{"formula": "anti-NiAs-type CrH", "xc": "MS2", "spin moment of Cr [μB]": 1.76}
{"formula": "tongbaite (C2Cr3)", "xc": "r2SCAN0", "spin moment of Cr [μB]": 2.67, "spin moment of C [μB]": 0.32}
{"formula": "cubic CrN", "measured": "ordered moment = 2.4 μB (for Cr, in the orthorhombic phase below the Néel point, by neutron diffraction)", "xc": "r2SCAN+D4", "spin moment of Cr [μB]": 2.31}
{"formula": "Cr3Ir", "sg": "Pm-3n", "xc": "B3LYP", "spin moment of Cr [μB]": 3.04}
{"formula": "CrO6Sc3", "sg": "No. 148", "xc": "BLYP", "spin moment of Cr [μB]": 2.41}
{"formula": "CCr2Ge MAX phase", "xc": "DFT (r2SCAN)", "spin moment of Cr [μB]": 1.94}
{"formula": "Cr2O12S3", "sg": "No. 148", "xc": "RPBE", "spin moment of Cr [μB]": 2.43}
{"formula": "zincochromite (Cr2O4Zn)", "xc": "optB88-vdW", "spin moment of Cr [μB]": 2.34}
{"formula": "CrAs", "sg": "Pnma", "measured": "ordered moment = 1.7 μB (MnP type, for Cr, double-helical magnetic order)", "xc": "revPBE", "spin moment of Cr [μB]": 2.45, "spin moment of As [μB]": 0.08}
{"formula": "ClCrO", "sg": "No. 59", "xc": "r2SCAN+U+rVV10", "spin moment of Cr [μB]": 2.46}
{"formula": "delafossite CrCuO2", "measured": "ordered moment = 2.8 μB (single crystal, for Cr, 5 K, neutron diffraction)", "xc": "r2SCAN+U", "spin moment of Cr [μB]": 2.44}
{"formula": "orthorhombic BCr", "xc": "DFT (r2SCAN)", "spin moment of Cr [μB]": 0.59}
{"formula": "C15 Cr2Zr", "xc": "DFT (PBE)", "spin moment of Cr [μB]": 0.00}
{"formula": "CdCr2S4 thiospinel", "measured": "ordered moment = 3 μB (normal cubic spinel, single crystal, for Cr, 2 K, SQUID magnetometry)", "xc": "LAK", "spin moment of Cr [μB]": 2.85}
{"formula": "CrSi", "sg": "No. 198", "xc": "r2SCAN0", "spin moment of Cr [μB]": 3.23}
{"formula": "spinel Cr2S4Zn", "xc": "rVV10", "spin moment of Cr [μB]": 2.59}